Simulation summary

Within DFT (r2SCAN), hexagonal Tc6RuRh (P-6m2) is found to have a density of 11.72 g/cm³, an energy relative to competing phases of 9 meV/atom, a cohesive energy (E_coh) of 6.27 eV atom⁻¹ and an electronic density of states at the Fermi level N(EF) of 0.93 per eV per atom.
Within DFT (r2SCAN), hexagonal Hf6OsTe2 (P-62m) is found to have a heat of formation of -0.50 eV atom⁻¹.
Within r2SCAN+rVV10, monoclinic MgZrBr4Cl2 (C2) is found to have a theoretical VBM–CBM gap of 3.03 eV.
monoclinic SrPb3GeSe5 (Cm) was studied in r2SCAN+rVV10, where its volume equals 28.1 Å^3/atom.
PrPtSb (F-43m) (temperature: 300) was studied in Boltzmann equation in r2SCAN, where its avg. lattice thermal conductivity (LTC) at room temperature with the r2SCAN meta-GGA equals 2.07 W/(m K), its 300 K lattice thermal conductivity (LTC) in the lowest-κ direction from r2SCAN Boltzmann transport calculations equals 2.07 W/(m K), its anisotropy factor κ_lat(max)/κ_lat(min) at room temperature from the BTE with the r2SCAN meta-GGA equals 1.00, its average phonon linewidth-to-frequency ratio at room temperature from the Boltzmann transport equation with r2SCAN equals 3.7 % and its fraction of the phonon thermal conductivity carried by interband tunneling at room temperature (r2SCAN BTE) equals 3 %.
Within DFT (LDA), tetragonal Nb2Te (P4/mmm) is found to have a volume of 20.6 Å^3/atom.
monoclinic Li6NiCo2O6F3 (C2/m) was studied in r2SCAN+U, where its volume equals 8.1 Å^3/atom.
Within r2SCAN+rVV10, trigonal Cs2BaO2 (P-3m1) is found to have a heat of formation of -1.84 eV atom⁻¹.
Within r2SCAN, for the best-conducting or the mean polarisation, trigonal ordered Ba0.5Sr1.5Pt (P-3m1) (remark: above a zero of ε1 at 2.39 eV that is too damped to count) is found to have a lowest plasmon resonance energy (max-conductivity or avg. polarization) of 6.22 eV.
cubic LiMgB (F-43m) (wavelength: 250, thickness: 10) was studied in PBEsol, for the best-conducting or the mean polarisation (remark: above a zero of ε1 at 3.03 eV that is too damped to count), where its lowest plasmon resonance energy (max-conductivity or avg. polarization) equals 12.98 eV.
tetragonal Cs2H(SH) (I4/m) was studied in the Bethe-Salpeter equation (on r2SCAN's bands), where its lowest singlet exciton binding energy from the Bethe–Salpeter equation equals 0.479 eV and its splitting between the lowest singlet and the first non-dark singlet equals 0.000 meV.
hexagonal LuNb2AlC2 (P6_3/mmc) was studied in DFT (r2SCAN), where its heat of formation equals -0.61 eV atom⁻¹.
Within r2SCAN+rVV10, orthorhombic Rb2ZrS3 (Cmcm) is found to have a theoretical VBM–CBM gap of 2.04 eV.
Within DFT (r2SCAN), trigonal Cu2GeTe2 (P-3m1) is found to have a volume of 22.0 Å^3/atom.
cubic ScMgCu4 (F-43m) was studied in DFT (r2SCAN), where its integrated solar absorptance A_sol of an optically flat surface equals 31 %, its localized surface plasmon resonance quality factor −ε1/ε2 at 633 nm equals 0.60, its reflectivity R(λ = 633 nm) equals 65 %, its daylight transmittance at a film thickness of 10 nm equals 29 %, its polarised reflectance contrast ΔR at 633 nm equals 0 points and its average interband ε2 from 800 to 2500 nm equals 51.9.
orthorhombic Hf2Ti4CN (Immm) was studied in PBEsol, fully quasi-harmonic, where its mean linear thermal expansion coefficient at room temperature (full QHA, PBEsol) equals 6.1 ×10⁻⁶ K⁻¹.
NiGeSi2P4 (I-42m) was studied in DFT (r2SCAN), where its total magnetic moment per atom equals 0.00 μB/atom.
tetragonal Al2TeSe4 (I4/m) was studied in r2SCAN+rVV10, where its frequency of the lowest Γ-point optical mode equals 94 1/cm and its highest Γ-point phonon frequency including LO–TO splitting equals 418 1/cm.
4H-PbI2 (P63mc) was studied in DD-RSH-CAM with spin-orbit coupling, where its theoretical VBM–CBM gap equals 2.59 eV. Experimentally, PbI2 (P63mc) has a band gap of 2.44 eV (nanostructure, 27 nm, band-edge photoluminescence peak wavelength).
Within r2SCAN+rVV10, ScI3 (P63/mcm) is found to have a heat of formation of -1.40 eV atom⁻¹. Experimentally, ScI3 (R-3) has a formation enthalpy of -531.7 kJ/mol (298 K).
pyrochlore Pb2Ta2O7 (Fd-3m) was studied in hybrid DFT (HSE06), where its theoretical VBM–CBM gap equals 2.61 eV.
tetragonal YRu2Si2 (I4/mmm) was studied in DFT-PBEsol, where its volume equals 16.3 Å^3/atom.
orthorhombic K4Cu2Te5 (Imm2) was studied in DFT (r2SCAN), where its density equals 4.26 g/cm³, its energy relative to competing phases equals 33 meV/atom, its cohesive energy (E_coh) equals 2.80 eV atom⁻¹ and its electronic density of states at the Fermi level N(EF) equals 0.02 per eV per atom.
orthorhombic Nb5W (Cmmm) was studied in linear response in PBEsol, where its λep equals 0.93.
Within Boltzmann equation in r2SCAN, monoclinic InNbO4 (P2/c) is found to have an avg. lattice thermal conductivity (LTC) at room temperature with the r2SCAN meta-GGA of 9.8 W/(m K).
rhombohedral Na4SrAs2 (R-3m) was studied in r2SCAN, of the electrons alone, at long wavelengths, where its birefringence equals 0.087 and its refraction index equals 2.707.
triclinic ordered PdI0.5Cl1.5 (P1) was studied in r2SCAN+rVV10, where its electron density-of-states effective mass equals 1.00 m0, its electron effective mass in the lightest direction equals 0.38 m0, its heaviest principal electron mass equals 1.19 m0, its energy of the next band above the CBM at the same k-point, relative to the CBM equals 0.50 eV, its hole density-of-states effective mass equals 1.48 m0 and its minimum eigenvalue of the hole effective-mass tensor equals 0.65 m0.
Within r2SCAN, from the Fermi surface, rhombohedral Li8Pb3 (R-3m) is found to have a mean intraband plasma frequency of 3.97 eV.
Within r2SCAN+rVV10, trigonal Nb3TeI7 (P3m1) is found to have a volume of 32.2 Å^3/atom.
Within DFT (r2SCAN), Cu2CoRhO4 (C2/m) is found to have an optical dielectric constant of 10.29, a frequency of the lowest Γ-point optical mode of 103 1/cm, a highest Γ-point phonon frequency including LO–TO splitting of 727 1/cm and an average frequency ω_avg of the polar lattice vibrations of 577 1/cm.
tetragonal CsHBr2 (I4/mcm) was studied in hybrid DFT (HSE06), where its theoretical VBM–CBM gap equals 5.82 eV.
Within DFT (r2SCAN), trigonal YAl6SiP8 (P3m1) is found to have a density of 2.65 g/cm³, an energy relative to competing phases of 105 meV/atom, a cohesive energy (E_coh) of 4.30 eV atom⁻¹ and an electronic density of states at the Fermi level N(EF) of 0.15 per eV per atom.